## BiInSe3 [R3m], sheet, 3 layers
PBE+D3(BJ) results
cleavage energy: 0.4 J/m^2

## GeSi₂ [Cm, #8], neutral antisite Ge on the Si sublattice (site 2 of 8), 24-atom cell, Si-rich growth conditions
PET-OMAD-S (machine-learned potential) results
E_f: 0.0 eV

## AlGa₂P₂As [Cm, #8], neutral Ga monovacancy (next to 2 As and 2 P), vs. pure elements, 36 atoms/cell
PBEsol results
E_f: 3.9 eV

## TiNbAl4 [Amm2]
PET-OMat-S (machine-learned potential) results
formation energy from the elements: -0.4 eV atom⁻¹

## stage-1 LiC₆, neutral Li monovacancy, 42-atom supercell
r2SCAN results
mean radial shift ⟨Δr⟩ of the defect's first neighbours (negative if inward): -0.024 Å
largest displacement of a host atom: 0.026 Å

## ZrHfCN [R3m, #160], (112̄0)-oriented surface, 9.8 Å thick layer
PBEsol results
E_vac − E_F: 2.9 eV

## Al5PAs3Sb [Cm]
HSE06 results
calculated maximum bandgap in the neighbourhood of the Fermi energy: 1.169 eV
calculated energy gap between occupied and unoccupied states: 1.169 eV

## Zn₃MgO₄ [Cm, #8], Mn at the Zn position (site 1 of 3), doped at 1 in 12, biaxially strained by -2.4% in the (112̄0) plane
PBEsol results
cell parameter a: 5.488 Å
b: 3.354 Å
cell length c: 10.10 Å
average distance from the dopant site to its 4 nearest neighbors: 2.001 Å
relative change in mean atomic volume: 0.494 %

## Al₃Pt₂ [P3̄m1, #164], (101̄0)-oriented surface, 7.3 Å thick layer
PBE results
remark: doubtful
density of states within about 0.2 eV of the Fermi energy: 0.269 states/eV per atom

## MoSnO₅ [Pmc2₁, #26]
r2SCAN+SOC results
calculated band gap E_g: 1.7 eV

## Na2LiGaAs2 [Cmce], Sn substituting for As (site 1 of 2), 1 in 8
mBJ results
total spin magnetic moment of the cell: 1 μB
highest spin magnetic moment among all atomic sites: 0.426 μB

## HfSiO4 [Cmmm], (010) surface, 6.5 Å film
PBE0@PBE results
calculated minimum direct band gap: 4.673 eV

## titanium disilicide (TiSi₂), (010) film, around 10 angstroms thick, outermost silicon swapped out for aluminum
PBEsol results
density of states within about 0.2 eV of the Fermi energy: 0.615 states/eV per atom

## SnPbSTe [Cm, #8]
PBEsol results
mean atomic volume: 28 Å³ per atom

## MoWSSe₃ [Cm, #8], sheet, 1-layer-thick film
PBE+D3(BJ) results
remark: doubtful
electron affinity (EA): 3.6 eV

## K2TaNbO6 [P4/mmm], neutral K vacancy, 30-atom cell, from the pure elements
LDA results
E_f: 4.9 eV

## AlRhTh [P31m, #157], neutral B in an interstitial position, 27-atom supercell
r2SCAN results
density of states within about 0.4 eV of the Fermi energy: 0.573 states/eV per atom

## cubic perovskite caesium lead triiodide
HSE06 results
calculated band gap E_g: 1.9 eV

## Tl2CdGeTe4 [I-42m]
PBEsol results
mean atomic volume: 30 Å³ per atom
expt.: volume = 31.08 Å³/atom (175 K, diffraction)

## Al₂Ta₃Ti₃C₄ [P3m1, #156]
MS2 results
remark: doubtful: it includes the strain energy of another functional's geometry
formation energy from the elements: -0.7 eV atom⁻¹

## GaAl₅PN₅ [Cm, #8]
SevenNet-l3i5 (machine-learned potential) results
arithmetic mean of the Voigt and Reuss shear moduli: 76.18 GPa
VRH-averaged elastic modulus E: 197.2 GPa
highest Gamma-point phonon wavenumber of the calculated cell: 669.0 cm-1
alloy formation enthalpy from the Cm parent compounds Ga₆PN₅ and Al₆PN₅: -1.675 meV atom⁻¹
Poisson's ratio (Voigt–Reuss–Hill average): 0.294
calculated Vickers hardness (empirical relation): 11.50 GPa

## CoFeAs₂ [Pmn2₁, #31], (010)-oriented surface, 10.4 Å thick layer
PBEsol results
remark: doubtful
E_vac − E_F: 4.8 eV

## Ir₂SbAsS₂ [P2₁, #4], (001)-oriented surface, 5.9 Å thick layer
PBE0@PBE results
electron affinity (EA): 4.1 eV

## V₂ScKCs₂O₈ [P3m1, #156]
PBE results
formation energy from the elements: -2.6 eV atom⁻¹

## B₂TaNbO₈ [I4̄m2, #119]
r2SCAN results
direction-averaged hole mass m_h (harmonic mean): 1.874 m0

## W₃Hf₃C₅ [Cm, #8], neutral C monovacancy (site 2 of 3), 33-atom supercell
PBEsol results
density of states within about 0.4 eV of the Fermi energy: 0.347 states/eV per atom

## InScN₂ [P4/mmm, #123]
r2SCAN results
mean atomic volume: 12 Å³ per atom

## ZrTiPt2Si2 [Pmn21], (100) surface, 5.8 Å film
vdW-DF-C09 results
remark: doubtful: it includes the strain energy of another functional's geometry
surface energy: 2.7 J/m^2

## Al₂GaN₃ [Cm, #8], neutral Al monovacancy (site 4 of 4), 36-atom supercell
r2SCAN results
mean radial shift ⟨Δr⟩ of the defect's first neighbours (negative if inward): 0.213 Å
largest displacement of a host atom: 0.239 Å

## CoMoTi [Ima2, #46], (010)-oriented surface, 11.7 Å thick layer
r2SCAN results
E_vac − E_F: 3.6 eV

## GaAl₃MgCdO₈ [R3m, #160]
PBEsol results
mass density: 4.809 g cm⁻³
⟨d_NN⟩: 1.946 Å
cell parameter a: 5.844 Å
cell length c: 14.55 Å
average bond length from Ga to its 6 closest atoms: 2.001 Å
average bond length from Al to its 6 closest atoms: 1.934 Å

## plumbous iodide (PbI₂) [P4₂/mnm, #136], (001)-oriented surface, 11.8 Å thick layer
MACE-MPA-0 (machine-learned potential) results
surface energy: 0.1 J/m^2